Calculated properties

formula, space group, system, method, remark, result, measured
Pb6S2SeTe3, "C2/m, monoclinic", -, HSE, -, calculated band gap 1.0 eV, -
Ga4In2PAs5, "P3m1, trigonal", -, HSE, -, calculated widest gap near the Fermi level 0.841 eV; calculated gap between filled and empty levels 0.841 eV, -
Pd8InAl2 intermetallic, "P-1, triclinic", "V_Pd× defect (next to 1 Al, 2 In and 9 Pd), pure-element reservoirs, 33-atom supercell", r²SCAN, -, defect formation energy 1.4 eV, -
ThCs2Br5I, "I4mm, tetragonal", "H_i× defect, pure-element reservoirs, 36-atom supercell", r²SCAN, -, defect formation energy 2.3 eV, -
ordered Ge0.8Si0.2, "I41/amd, tetragonal", "Ge_Si× defect, Si-rich limit, 50-atom supercell", DFT-LDA, doubtful: it includes the strain energy of another functional's geometry, defect formation energy -0.1 eV, -
Mn2ZnC, R3m, "(11-20) surface, 8.4 Å film", HSE, -, calculated band gap 0.0 eV, -
ordered Ga0.2Al0.8P0.2As0.8, "Cm, monoclinic", -, GGA-PBEsol, -, calculated band gap 1.3 eV, -
Zr2V3Ir intermetallic, "P63/mmc, hexagonal", -, r2SCAN+D3(BJ), -, density of states within about 0.4 eV of the Fermi level 0.935 states/eV per atom, -
ordered Cs1.5Rb0.5KSb (11-20), "P3m1, trigonal", 15.4 Å slab, DFT-LDA, -, electron affinity 1.6 eV, -
InCdLiTeSe2, "P1, triclinic", -, r²SCAN, -, volume 29 Å³ per atom, -
In3Se2S2 (110), "C2/m, monoclinic", 11.1 Å slab, GGA-PBEsol, -, surface energy 0.5 J/m², -
Rb2CdSnTe4 (rubidium cadmium tin telluride), "I-42m, tetragonal", "(100)-oriented surface, 4.4 Å slab", HISS, doubtful: it includes the strain energy of another functional's geometry, surface energy 0.2 J/m², -
La3AuGa3Ge2 (lanthanum gold gallium germanide), "P-62m, hexagonal", "(10-10)-oriented surface, 6.3 Å slab", r2SCAN+D3(BJ)-ATM+SOC, -, density of states within about 0.2 eV of the Fermi level 0.331 states/eV per atom, -
Rb2NaLaF6, I4/m, "(100) surface, 12.7 Å film", GGA-PBEsol, -, surface energy 0.4 J/m², -
cobalt indate (CoIn2O4), "Fd-3m, cubic", "V_Co× defect, 28 atoms per supercell", PBEsol0, doubtful, calculated widest gap near the Fermi level 2.009 eV, -
Hf2TiN (hafnium titanium nitride), "Immm, orthorhombic", "(010)-oriented surface, 8.1 Å slab", MS0, -, calculated band gap 0.0 eV, -
ordered WS1.5Te0.5, -, 2D sheet, HSE, doubtful, ionization potential 6.2 eV, -
SrNbO3 (strontium niobium oxide), "R-3c, rhombohedral", "(11-20)-oriented surface, 11.4 Å slab", BEEF-vdW, -, work function 3.1 eV, -
Ba2WO5 (barium tungsten oxide), "Pnma, orthorhombic", -, HSE, -, calculated widest gap near the Fermi level 4.269 eV; calculated gap between filled and empty levels 4.269 eV, "band gap = 3.9 eV (powder, UV-vis diffuse reflectance)"
Ru2PN3, "Pm, monoclinic", -, GGA-PBEsol, -, density of states within about 0.4 eV of the Fermi level 0.373 states/eV per atom; energy of mixing from RuN2 and RuP2 in the Pnnm structure 122.8 meV/atom, -
α′-InAg3, "Pm-3m, cubic", "Ga_In defect, 1/8 substitution", PET-OMat-S (machine-learned potential), -, substitution energy 0.2 eV, -
Ti4Pt3 intermetallic, "R-3, rhombohedral", "V_Ti× defect (site 2 of 3), Ti-rich limit, 28-atom supercell", optPBE-vdW, doubtful: it includes the strain energy of another functional's geometry, defect formation energy 1.5 eV, -
wurtz-stannite HgCu2SiSe4, -, "W_Hg defect, 1/4 substitution", r²SCAN, -, lattice constant a 7.972 Å; lattice constant b 6.842 Å; lattice constant c 6.542 Å; mean distance from the doped site to its 4 nearest neighbours 2.483 Å; change in volume per atom -1.020 %, -
Ba3RuFe2O9 (barium ruthenium iron oxide), "P-3m1, trigonal", "Os_Fe defect, 1/4 substitution", r2SCAN-L, doubtful, density of states within about 0.4 eV of the Fermi level 0.279 states/eV per atom; spin polarisation near the Fermi level -29.81 %; net spin moment of the cell 15.78 μB; largest spin moment on one atom 3.812 μB, -